Computed values

magnesium thioaluminate [R$\bar{3}$m] by SevenNet-0+D3(BJ) (machine-learned potential) -> volume 20.3 Å^3/atom [experiment: MgAl2S4 (Pnma): volume 19.10 Å³/atom (diffraction)]
TeSeO$_{6}$ [P2$_{1}$/c] by GGA-PBE -> volume 11.4 Å^3/atom